Calculated properties

## ordered Sn0.75Ge0.25O2 in C2/m, no. 12, neutral oxygen vacancy (V_O) (site 1 of 3), 36-atom simulation cell, with respect to the elemental phases
SevenNet-0 (machine-learned potential) results
defect formation energy: 4.03 eV

## RuIrCo in P3m1, no. 156, neutral ruthenium vacancy (V_Ru), 27 atoms per supercell
DFT-LDA results
remark: doubtful
net spin moment of the cell: 8.373 μB

## ZrSe2, sheet
HSE06 hybrid DFT results
electron affinity: 4.95 eV

## SnBiSbSe4 in R3m, no. 160, neutral selenium antisite on the bismuth site (Se_Bi), 28-atom simulation cell, with respect to the elemental phases
rev-vdW-DF2 results
defect formation energy: 1.54 eV

## (0001) α-gallium oxide surface, film thickness 13.4 Å
DFT (PBE) results
ionization energy: 6.98 eV

## ordered Ga0.8Al0.2P in I-4, no. 82
PET-OMAD-S (machine-learned potential) results
energy of formation: -0.43 eV/atom

## In2AlSb3 in I-4m2, no. 119, neutral indium vacancy (V_In), 30 atoms per supercell
DFT (PBE) results
calculated widest gap near the Fermi level: 0.261 eV
calculated gap between filled and empty levels: 0.000 eV

## NbMn2Al in Fm-3m, (110) surface, 4.2 Å film
PET-OMat-S (machine-learned potential) results
surface energy: 1.97 J/m2

## Ba3HfNb2O9 in P4/mmm, neutral Ba vacancy (site 2 of 2), 30-atom cell, from the pure elements
DFT (PBEsol) results
defect formation energy: 3.31 eV

## CuPt-ordered Ga2PAs in R3m, (11-20) surface, 6.0 Å film
DFT (PBE) results
ionization energy: 5.19 eV

## ordered Si3.5Ge1.5C2 in R3m, no. 160
PET-OMat-S (machine-learned potential) results
elastic constant C44: 60.36 GPa

## ordered Cd0.5Zn0.5S in R3m, no. 160
LAK results
calculated band gap: 2.15 eV

## FeCoPd in I4mm, (110) surface, 7.8 Å film
DFT (PBEsol) results
density of states within about 0.2 eV of the Fermi level: 1.091 states/eV per atom
spin polarisation near the Fermi level: -71.98 %
largest spin moment on one atom: 2.927 μB

## (010) β-NaFeO2-type magnesium silicon nitride surface, film thickness 16.2 Å
DFT-LDA results
electron affinity: 2.85 eV

## In5AlAs5P in Pmm2, no. 25
WC results
remark: doubtful: it includes the strain energy of another functional's geometry
energy of formation: -0.24 eV/atom

## ordered Mo0.5W0.5Se2 in P-3m1, no. 164
PBE+D3(BJ) results
lattice constant a: 3.279 Å
lattice constant c: 25.51 Å

## GaAlNAs in P3m1, neutral As vacancy (next to 3 Al and 1 Ga), 32-atom cell, from the pure elements
DFT (PBEsol) results
defect formation energy: 1.26 eV

## (100) ordered Ta0.25Nb0.75N surface in Imm2, no. 44, film thickness 4.4 Å
r2SCAN meta-GGA results
density of states within about 0.2 eV of the Fermi level: 0.634 states/eV per atom

## half-Heusler ScPtSb in F-43m, no. 216, substitutional iron on the platinum site (Fe_Pt), site fraction 1/8
r2SCAN meta-GGA results
remark: doubtful: the moment doesn't fit the electron count, so bands are partly filled on this k-mesh
net spin moment of the cell: 1.778 μB
largest spin moment on one atom: 1.964 μB

## GeBi2Te4 in R-3m
optB88-vdW results
remark: doubtful: it includes the strain energy of another functional's geometry
energy of formation: -0.20 eV/atom
lab value: formation enthalpy -149.8 kJ/mol (powder, 298 K, EMF of concentration cells)

## (111) Al3Zn surface in Pm-3m, no. 221, film thickness 9.3 Å
DFT (PBE) results
remark: doubtful
density of states within about 0.2 eV of the Fermi level: 0.403 states/eV per atom

## Cd2Bi2O4BrCl in Pm
MACE-MPA-0+D3(BJ) (machine-learned potential) results
shear modulus (Hill average): 19.72 GPa
Young's modulus (Hill average): 52.32 GPa
highest zone-centre vibration of the computed cell: 542.8 cm⁻¹
energy of mixing from CdBiO2Cl and CdBiO2Br in the P21/m structure: 1.017 meV/atom
Poisson's ratio (Hill average): 0.327
longitudinal speed of sound in a polycrystal: 3.318 km/s

## (111) face-centered cubic palladium surface, film thickness 4.6 Å
PET-OMAD-S (machine-learned potential) results
surface energy: 1.58 J/m2
lab value: Pd (fcc, Fm-3m): mean surface energy 2.1 J/m²

## Sr3P4 in P1, no. 1, neutral strontium vacancy (V_Sr) (site 2 of 2), 28-site supercell, μ_P at the P-rich limit
MACE-MPA-0 (machine-learned potential) results
defect formation energy: 0.80 eV

## (001) MnP-type platinum monogermanide surface, film thickness 12.1 Å
r2SCAN meta-GGA results
work function: 4.70 eV

## Ti3NbCN3 in R3m, no. 160, substitutional oxygen on the nitrogen site (O_N) (site 2 of 3), with 16.7% oxygen
DFT (PBEsol) results
density of states within about 0.4 eV of the Fermi level: 0.460 states/eV per atom

## orthorhombic germanium selenide, 2D sheet, 1 monolayer
HSE06 hybrid DFT results
calculated band gap: 1.54 eV
lab value: GeSe (Pnma): band gap 1.26 eV (nanostructure, 4 layers, diffuse reflectance)

## CdSb4 in P21/c, (001) surface, 13.6 Å film
RPBE results
ionization energy: 4.40 eV

## ordered Rb₀.₅K₀.₅H in No. 166, neutral K-on-Rb antisite defect, pure-element reservoirs, 28-atom supercell
DFT-LDA results
remark: doubtful: it includes the strain energy of another functional's geometry
defect formation energy: 0.01 eV

## (11-20) GaBSb2 surface in R3m, no. 160, film thickness 6.0 Å
DFT-LDA results
work function: 4.13 eV

## ordered Mg0.5Zn0.5O in Cmmm, no. 65, neutral oxygen vacancy (V_O) (site 2 of 2), 32-atom simulation cell, with respect to the elemental phases
DFT (PBE) results
defect formation energy: 4.53 eV

## Ba3Ta2O8 in R-3m
DFT-LDA results
remark: doubtful: it includes the strain energy of another functional's geometry
energy of formation: -3.25 eV/atom